Simulation summary

Within r2SCAN meta-GGA, Pb on the Ga site (Pb_Ga) in a sheet of GaS (1 in 18) is found to have a highest spin moment of any atom of 0.126 μ_B.
Within DFT-LDA, a SnCuAg2(100) slab in Pmn21 (4.6 Å film) is found to have an electron work function of 4.8 eV.
Within revPBE, a rhombohedral CsGeBr3(11-20) slab (16.0 Å film) is found to have a conduction band minimum below the vacuum level of 3.4 eV.
Neutral antisite Se on the Te sublattice (Se_Te) (site 2 of 2) in Mo2SSeTe2 in P3m1 (24-atom cell) was studied in HSE06 hybrid DFT, where its calculated widest gap in the density of states around EF equals 0.911 eV and its calculated HOMO-LUMO energy gap ΔEHL equals 0.911 eV.
Within DFT (PBE), a neutral Sn-on-Se antisite in CdSnSeTe in R3m (28-atom cell, from the pure elements) is found to have an energy of formation of 1.3 eV.
Within RPBE, a neutral Mg vacancy (V_Mg) (site 2 of 3) in CdMg5O6 in C2/m (36-atom cell, from the pure elements) (remark: doubtful: it includes the strain energy of another functional's geometry) is found to have an energy of formation of 7.5 eV.
Cd substituting for Al in LuAlO3 in R3c (12.5% Cd) was studied in DFT (PBEsol), where its calculated widest gap in the density of states around EF equals 4.100 eV and its calculated HOMO-LUMO energy gap ΔEHL equals 0.000 eV.
Within DFT-LDA, a two-dimensional crystal of MoSeTe in R3m (3 layers) (remark: doubtful) is found to have a VBM depth below vacuum of 3.7 eV.
Within DFT-LDA, an Al4Ti(001) slab in Immm (7.0 Å film) is found to have an electron work function of 4.7 eV.
a LaSbO4(010) slab in Pbcn (12.9 Å film) was studied in DFT (PBE), where its calculated band-gap energy equals 2.6 eV.
an Al2GaP3(010) slab in Imm2 (5.8 Å film) was studied in DFT (PBEsol), where its VBM depth below vacuum equals 5.5 eV.
A sheet of InSe in R3m (3 layers) was studied in PBE+D3(BJ), where its calculated band-gap energy equals 0.8 eV. Experimentally, InSe (R3m) has a band gap of 1.62 eV (nanostructure, 4 layers, 300 K, Photoluminescence).
A (11-20) film of YAlO3 (about 11 Å thick, with S for the outermost O) was studied in DFT (PBE), where its conduction band minimum below the vacuum level equals 4.1 eV.
Within r²SCAN+D4, an AlIn4P3Sb2(010) slab in R3m (4.3 Å film) is found to have a calculated band-gap energy of 1.9 eV.
a SnMg2SiN4(100) slab in I-4 (9.4 Å film) was studied in DFT (PBE), where its conduction band minimum below the vacuum level equals 4.8 eV.
MoTiS4 in P-6m2 was studied in DFT-LDA, where its density of electronic states g(E) within roughly 0.4 eV on either side of the Fermi level equals 0.231 states/eV per atom.
Within DFT (PBEsol), the (110) surface of MnPtSb in F-43m (11.0 Å film) is found to have a density of electronic states g(E) within roughly 0.2 eV on either side of the Fermi level of 0.421 states/eV per atom, a spin polarization around the Fermi energy of 34.78 % and a highest spin moment of any atom of 4.283 μ_B.
The (100) surface of MgCoO2 in Pmn21 (6.6 Å film) was studied in PET-OMat-S (machine-learned potential) (remark: not the ground state), where its γ_surf equals 1.1 J m⁻².
Within HSE06@PBE, a ferroelectric orthorhombic ZrO2(100) slab (10.5 Å film) is found to have a VBM depth below vacuum of 8.5 eV.
Within HSE06 hybrid DFT, the (100) surface of Nb2AsP in Pmm2 (8.4 Å film) is found to have a calculated band-gap energy of 0.0 eV.
MoWO6 in Pm was studied in rev-vdW-DF2 (remark: doubtful), where its average electron effective mass equals 0.74 m_e.
GeC in Cm was studied in HSE06 hybrid DFT, where its calculated widest gap in the density of states around EF equals 2.823 eV and its calculated HOMO-LUMO energy gap ΔEHL equals 2.823 eV.
A two-dimensional crystal of MoWSe4 in Pmma (2 layers) was studied in optB88-vdW, where its VBM depth below vacuum equals 5.4 eV.
The (100) surface of TiMo in Cmmm (7.9 Å film) was studied in DFT (PBE), where its density of electronic states g(E) within roughly 0.2 eV on either side of the Fermi level equals 1.288 states/eV per atom.
A neutral H interstitial in CuAu-ordered Ga2PAs in P-4m2 (under +1% of biaxial strain in the (001) plane, 32-atom cell) was studied in DFT (PBE), where its largest displacement magnitude among host-lattice atoms equals 0.469 Å.
Within DFT (PBEsol), a (001) film of Co3Pd2 (about 8 Å thick ({210} on the underlying cubic axes), with Ag for the outermost Pd) is found to have a magnetic moment of 1.1 Bohr magnetons per atom.
CrCTe in Pmn21 was studied in DFT (PBE), where its formation energy from the elements equals 0.6 eV/atom.
Pb on the Al site (Pb_Al) (next to 4 As) in Al2InAs2Sb in Imm2 (1 in 10) was studied in r2SCAN meta-GGA, where its lattice parameter a equals 4.248 Å, its unit-cell edge length b equals 4.285 Å, its unit-cell edge length c equals 18.09 Å, its doped-site bond distance d_avg, averaged over the 4 nearest neighbours equals 2.821 Å and its ΔV/V (per-atom volumes) equals 2.964 %.
a Ga2NAs(11-20) slab in R3m (7.2 Å film) was studied in r2SCAN meta-GGA, where its VBM depth below vacuum equals 5.1 eV.
Pb on the In site (Pb_In) in AlInAsSb in R3m (1 in 7) was studied in DFT (PBE), where its lattice parameter a equals 4.415 Å, its unit-cell edge length c equals 21.56 Å, its doped-site bond distance d_avg, averaged over the 4 nearest neighbours equals 2.871 Å and its ΔV/V (per-atom volumes) equals 1.397 %.
Within DFT (PBEsol), a CoCr(110) slab in P4/mmm (5.2 Å film) (remark: doubtful) is found to have a density of electronic states g(E) within roughly 0.2 eV on either side of the Fermi level of 1.664 states/eV per atom.
Within PET-OMat-S (machine-learned potential), a neutral Ge vacancy (V_Ge) (next to 4 Si) in Ge2Si in Pmn21 (24-atom cell, Ge-rich) is found to have an energy of formation of 2.6 eV.